Computed values

We ran r2SCAN on CoBa₃N₃ (space group No. 176) (no spin) and found that its theoretical bandgap is 0.0 eV. We ran r2SCAN on the (001) surface of Pb3Bi(PO4)3 (space group Cc) and found that its γ_surf is 0.6 J/m². We ran r2SCAN on a (011̄8)-oriented surface of Cu₇Y₂ (space group No. 166) and found that its γ_surf is 1.5 J/m². When LaKS₂ (space group No. 166) is calculated with an estimate of Ce³⁺'s light (PBEsol ΔSCF and a learned potential's force constants), the estimated ΔE_Stokes(Ce³⁺) is 0.27 eV and the predicted full width at half maximum of each of the two Ce³⁺ emission sub-bands at 300 K is 205 meV. When AuSCN (space group No. 160) is calculated with r2SCAN, the ΔH_f is 0.5 eV atom⁻¹. When Hf₇LuO₁₆ (space group No. 225) is calculated with r²SCAN0, the D_calc is 10.74 g cm⁻³ and the energy relative to competing phases is 143 meV atom⁻¹. We ran r2SCAN on WBi₁₄O₂₄ (space group No. 1) and found that its mean atomic volume is 17 A^3/atom. We ran r²SCAN+U on V₂Mg₂CuO₈ (space group No. 14) and found that its bulk modulus B is 113 GPa. We ran r²SCAN+rVV10 on TiCa₂N₂ (space group No. 164) and found that its mean atomic volume is 16 A^3/atom. When AlSbO₄ (space group No. 12) is calculated with HSE06, the theoretical smallest direct gap is 4.30 eV and the theoretical band gap including spin-orbit coupling is 4.20 eV. Experimentally, Ba2SiS4 (Pnma) has a density of 3.936 g/cm³ (orthorhombic, single crystal, X-ray density). When Ba₂SiS₄ (space group No. 62) is calculated with r²SCAN+rVV10, the D_calc is 3.94 g cm⁻³, the energy relative to competing phases is -36 meV atom⁻¹ and the cohesive energy E_c is 5.00 eV atom⁻¹. We ran RPBE on a (0001)-oriented surface of Nb₃MnS₆ (space group No. 182) and found that its E_ads(O) from RPBE is 1.08 eV, its CO adsorption energy using the revised PBE functional of Hammer, Hansen and Nørskov is -0.84 eV and its relative adsorption energy E_ad(O) − E_ad(CO) at the RPBE level is 1.93 eV. When a (1 0 0)-oriented surface of Ru₃CoSc₄ (space group No. 139) is calculated with r2SCAN, the hydrogen adsorption energy calculated with the r²SCAN functional is -1.16 eV, the DFT-r2SCAN CH₃ adsorption energy is -0.30 eV and the r2SCAN adsorption energy of H relative to that of CH₃ is -0.86 eV. When Sn₃PdEr₃ (space group No. 12) is calculated with r2SCAN, the mean atomic volume is 25 A^3/atom. When SnCo₁₆Si₁₅ (space group No. 225) is calculated with r2SCAN, the ΔH_f is -0.2 eV atom⁻¹. We ran r²SCAN+rVV10 on NbBi₇Sb₂₄S₄₈ (space group No. 8) and found that its bulk modulus B is 32 GPa. When SnHgS₃ (space group No. 11) is calculated with HSE06+D3, the theoretical bandgap is 1.3 eV. We ran r2SCAN on ZrIr₂Si (space group No. 63) and found that its bulk modulus B is 247 GPa. We ran PBEsol on V₅Ba₂O₉ (space group No. 123) and found that its largest atomic magnetic moment is 0.06 μB, its volume magnetization μ_0M is 0.00 T and its magnitude of the spin polarisation P at the Fermi energy is 2 %. We ran HSE06 with spin-orbit coupling where it matters, at 300 K on rosiaite-type CaSb₂O₆ and found that its m*_DOS,e (HSE06) is 0.41 mₑ. We ran r2SCAN on a (1 0 0)-oriented surface of CdSb₂O₆ (space group No. 136) and found that its γ_surf is 1.1 J/m². We ran HSE06 on ZnNdCsTe₃ (space group No. 63) (remark: 4f moments left out) and found that its net magnetization is 0.0 Bohr magnetons per atom. We ran HSE06 on Ca3Bi2Ge3O12 (space group P21/m) and found that its theoretical smallest direct gap is 4.60 eV, its theoretical band gap including spin-orbit coupling is 4.12 eV, its D_calc is 5.20 g cm⁻³ and its energy relative to competing phases is 40 meV atom⁻¹. We ran r²SCAN with independent particles and HSE06's gap on TiSc₂O₅ (space group No. 36) (gap: HSE06, wavelength: 589, thickness: 500) and found that its polarization-dependent absorption edge shift is 0.30 eV, its α at λ = 589 nm is 0.00 per μm, its theoretical maximum solar cell efficiency for a film 500 nm thick is 0.0 %, its electronic contribution to the relative permittivity at the independent-particle level is 4.06 and its Abbe number is 31.0.